Hg3ZnSeTe3 (Pm) was studied in HSE, where its cell volume per atom equals 32.2 Å³/atom. Within DFT-LDA, Al3NPAs (Imm2) (at 7.5 GPa) is found to have a cell volume per atom of 15.7 Å³/atom. Within r²SCAN+D3(BJ), H2GaBr5 (P1) is found to have a lattice constant a of 5.422 angstrom, a lattice parameter b of 6.800 angstrom, a length of lattice vector c of 6.895 angstrom, a mass density of 3.570 g/cm^3 and a mean nearest-neighbor separation of 1.845 angstrom. HgZnSe2 (R3m) was studied in DFT-LDA, where its calculated VBM–CBM gap equals 0.00 eV. Within MS-PBEl, PtIn2 (Fm-3m) is found to have a cell volume per atom of 21.8 Å³/atom. As measured, it has a volume of 21.48 Å³/atom (diffraction). Within GGA-PBEsol, PdAuCuZn (Pmmm) (remark: without LO-TO splitting) is found to have a highest Γ-point phonon frequency of 212 1/cm. CdSb2 (Pna21) was studied in GGA-PBEsol, where its electron effective mass equals 0.11 m_e. Within r²SCAN0, In6N5P (P31m) is found to have a calculated VBM–CBM gap of 1.44 eV. NiAuSn (I4/mmm) was studied in PBEsol+DMFT, where its largest screened d-shell local moment in the paramagnetic phase equals 0.119 μ_B, its highest instantaneous on-site magnetic moment of the d electrons equals 0.968 μ_B and its mass enhancement factor equals 1.367. TiAuZn (P-3m1) (lattice fixed to that of TiRhZn) was studied in TM, where its density of states N(E) averaged over approximately E_F ± 0.2 eV equals 0.516 states/eV per atom. Y6Co4NiPd (I4/mmm) (-2.4% uniaxial strain parallel to [100]) was studied in HSE, where its cell volume per atom equals 20.3 Å³/atom. Mg6SeS5 (P-62m) was studied in r²SCAN, where its total (electronic + ionic) dielectric constant equals 13.6. RhCuAl4 (P3m1) was studied in HSE, where its calculated VBM–CBM gap equals 0.00 eV. Within GGA-PBEsol, Nb3Co2In3 (P-62m) is found to have a density of states N(E) averaged over approximately E_F ± 0.2 eV of 0.543 states/eV per atom, a degree of spin polarisation around E_F of -9.41 % and a maximum atom-resolved spin moment of 0.789 μ_B. InBPSb (R3m) was studied in r²SCAN+SOC (remark: doubtful: it includes the strain energy of another functional's geometry), where its formation energy from the elements equals 0.21 eV per atom. NaLaIn2Br6 (R3) was studied in GGA-PBEsol, where its cell volume per atom equals 35.6 Å³/atom.